[GFN1-xTB (tight binding)] Ru3TaO8 (Cmmm, No. 65) (remark: doubtful: it relaxed to a cell whose proportions differ from the given one's by over 8%): G_VRH = 67.26 GPa, E_Hill = 176.6 GPa
[DFT (PBE)] GaMoTa2 (Fm-3m, No. 225): DOS(EF) = 1.369 states/eV per atom, avg. Fermi velocity vF = 2.697 10⁵ m/s
[DFT (PBEsol)] cubic barium zirconate (Pm-3m, No. 221): calculated band-gap energy = 3.06 eV [experiment: band gap 5.0 eV (perovskite, powder, optical spectroscopy)]
[SevenNet-0 (machine-learned potential)] HfTi6N7 (C2/m) (remark: without LO-TO splitting): ω_max(Γ) = 576 1/cm
[MACE-MPA-0 (machine-learned potential)] GeSi2O6 (C2, No. 5), under uniaxial strain of -0.8% in the [001] direction: atomic volume = 13.5 Å³ per atom
[DFT (r2SCAN)] α-lanthanum, initial symmetry P63/mmc: density of states within about 0.2 eV of the Fermi energy = 1.514 states/eV per atom, G_VRH = 13.90 GPa, E_Hill = 34.83 GPa, elastic stiffness c11 = 43.98 GPa, elastic stiffness c12 = 18.06 GPa, elastic stiffness c13 = 9.27 GPa [experiment: shear modulus 14.9 GPa (dhcp), Young's modulus 36.6 GPa (298 K)]
[DFT (PBEsol)] Ga3AlP3As (R3m), -4.5% biaxial strain in the (11-20) plane: conduction-band effective mass = 0.34 mₑ
[DFT-LDA] GeSiN2O (Cc, No. 9), +1.5% biaxial strain in (100), no Poisson relaxation (remark: doubtful): direction-averaged hole mass mh (harmonic mean) = 3.719 mₑ
[GFN1-xTB (tight binding)] Al2GaIn2P5 (R3m, No. 160): atomic volume = 23.5 Å³ per atom
[DFT (PBEsol)] GeSc2Se2Te2 (P1, No. 1): formation enthalpy = -0.95 eV per atom
[WC] Ti4NbN5 (R-3m), +1.6% uniaxial strain along [0001], other dimensions held: density of states within about 0.2 eV of the Fermi energy = 0.425 states/eV per atom
[DFT-LDA] Al6GaN7 (R3m, No. 160), (0001) biaxial strain, ε = +3%: direction-averaged hole mass mh (harmonic mean) = 0.954 mₑ